First-principles data

With r2SCAN+D4, we obtain for monoclinic N₂SeS₂O₂ in C2/c a lattice energy of 88.1 kJ/mol.
With r2SCAN, we obtain for LaTi(BO3)2 in P-1 a G of 42 GPa and a Young modulus of 115 GPa.
Calculations on orthorhombic HfVMo in Imma with PBE yield a net magnetic moment μ of 0.00 μ_B/atom.
Calculations on rhombohedral CaMnO₂ in R3̄m with r2SCAN yield a calculated lowest direct bandgap of 2.70 eV.
Calculations on rhombohedral (PBr₃)(P₄O₉) in R3m with r2SCAN+D4 yield a volume per atom of 20.7 Å^3/atom.
With PBEsol, we obtain for hexagonal KTi₄As₅ in P6̄m2 a volumetric mass density of 5.26 g cm⁻³ and an electronic DOS g(E_F) of 0.66 per eV per atom.
Calculations on monoclinic W₂O₄NCl in Pm with r2SCAN+D4 yield a net magnetic moment μ of 0.00 μ_B/atom.
Calculations on trigonal Cd₂Si₇P₇Te₂ in P3̄ with r2SCAN+rVV10 yield a volume per atom of 24.0 Å^3/atom.
Calculations on tetragonal Ce₂OBr in I4̄m2 with r2SCAN+rVV10 yield a net magnetic moment μ of 0.00 μ_B/atom.
Calculations on orthorhombic calcium azide (Ca(N₃)₂) in Fddd with r2SCAN yield a volumetric mass density of 2.24 g cm⁻³, an E_compound − E_competing phases of 76 meV atom⁻¹ and an E_coh per atom of 4.60 eV per atom. In experiments on it, the density is 2.2 g/cm³.
Calculations on KCaO3(O2)2 in C2 with r2SCAN yield a net magnetization of 0.09 T and a lowest energy among non-FM spin configurations, referenced to FM of -5 meV per magnetic atom.
With r2SCAN, we obtain for monoclinic ScGeBO₅ in C2/c a volumetric mass density of 4.75 g cm⁻³, an E_compound − E_competing phases of 61 meV atom⁻¹ and an E_coh per atom of 6.20 eV per atom.
Calculations on tetragonal Ba₂Bi₂Te₂S₃ in P4̄m2 with a learned potential, harmonic, on a structure that the potential relaxed and DFT didn't yield a minimum optical mode frequency at Γ from a machine-learning force field (MLFF, imaginary modes negative) of -57 1/cm, a maximum phonon frequency at Γ from a machine-learned interatomic potential (no NAC) of 326 1/cm, a phonon ω_min over cell-doubling q (ML potential, < 0 if imaginary) of -57 1/cm, a largest imaginary phonon frequency from a machine-learning potential (given as negative, 0 if none) of -57 1/cm and a highest phonon wavenumber calculated with a machine-learning force field of 328 1/cm.
Calculations on rhombohedral SrRhF₆ in R3̄m with r2SCAN yield a volumetric mass density of 4.81 g cm⁻³ and an E_coh per atom of 4.28 eV per atom.
With r2SCAN, we obtain for Cu4ScO8 in I-4 a volume per atom of 10.9 Å^3/atom.
Calculations on tetragonal titanium dioxide (TiO₂) in I4/mmm with r2SCAN yield a volume per atom of 25.0 Å^3/atom. In experiments on TiO2 (P42/mnm), the volume is 10.38 Å³/atom (diffraction).